Crystal	Space group	measured	Functional	Result
pyrite-type cobalt phosphosulfide	-	-	r2SCAN	CBM effective mass 3.30 m_e
C2MoPr2	No. 136	-	r2SCAN	ε2^inter(0.5 eV) 34; ε2^inter(0.75 eV) 41; ε2^inter(1 eV) 41; ε2^inter(1.25 eV) 25; ε2^inter(1.5 eV) 23; ε2^inter(2 eV) 15
Fe2HfPd9	No. 123	-	r2SCAN + spin-orbit coupling	MAE/V -0.15 MJ/m³; magnetic anisotropy energy (MAE) -0.082 meV per magnetic atom; spin magnetization 0.59 T
CaClO2Sb	No. 63	-	r2SCAN	E_form -2.28 eV atom⁻¹
Sc4Pd2Ga	R-3m	-	r2SCAN	EFG Vzz (Pd) -0.41 ×10²¹ V/m²; Pd-site field-gradient asymmetry parameter 0.00; Pd quadrupolar coupling constant CQ (absolute value) 6.60 MHz; highest nuclear quadrupole resonance frequency of palladium 1.98 MHz; EFG Vzz (Ga) -1.55 ×10²¹ V/m²; Ga-site field-gradient asymmetry parameter 0.00
O7Pd2Pr2	No. 227	-	r2SCAN	nearest-neighbour bond length d(Pd–O) 2.03 angstrom; nearest-neighbour bond length d(Pr–O) 2.26 angstrom
CuGa2Ir4Ni	No. 123	-	r2SCAN	EFG Vzz (Ni) 1.62 ×10²¹ V/m²; Ni-site field-gradient asymmetry parameter 0.00; Ni quadrupolar coupling constant CQ (absolute value) 6.34 MHz; highest nuclear quadrupole resonance frequency of nickel 3.17 MHz; EFG Vzz (Cu) 0.57 ×10²¹ V/m²; Cu-site field-gradient asymmetry parameter 0.00
AlSc5Zn4	No. 123	-	r2SCAN	elastic stiffness C11 117 GPa; elastic stiffness C12 63.0 GPa; elastic stiffness C13 67.3 GPa; elastic stiffness C33 113 GPa; elastic stiffness C44 79.5 GPa; elastic stiffness C66 79.3 GPa
Sr7CaIr2O12	R32	-	r2SCAN shifted to the HSE06 gap	refractive index n (λ → ∞) 2.32; high-frequency dielectric constant 5.37; refractive index at 589 nm 1.41; optical anisotropy Δn in the long-wavelength limit 0.279; optical birefringence at 589 nm 0.777; photon energy hν at the 1 per micron onset of direct absorption 1.42 eV
FeO8V3	No. 5	-	r2SCAN+U	E_form -2.18 eV atom⁻¹
AlRuY	No. 62	-	r2SCAN	R(450 nm) 60 %; R(550 nm) 65 %; R(633 nm) 65 %; R(650 nm) 65 %
BaCsO3Pd	No. 12	-	r2SCAN	effective mass of electrons along the crystallographic b axis 2.4 m_e; electron m* (∥ c) 3.7 m_e
MgScGaO4	Imma	-	r2SCAN	effective mass of electrons along the crystallographic a axis 0.43 m_e; effective mass of electrons along the crystallographic b axis 0.48 m_e; electron m* (∥ c) 0.49 m_e
Al2EuMg2N4	No. 8	-	r2SCAN	magnetic polarization J 0.74 T
vanadomalayaite (CaO5SiV)	-	-	r2SCAN+U	spacing between the uppermost valence band and the next one of like spin 0.07 eV
wolframite-type GaTaO4	P2/c	band gap = 4.61 eV (powder, diffuse reflectance)	GW (G0W0 from r2SCAN)	calculated Eg 5.61 eV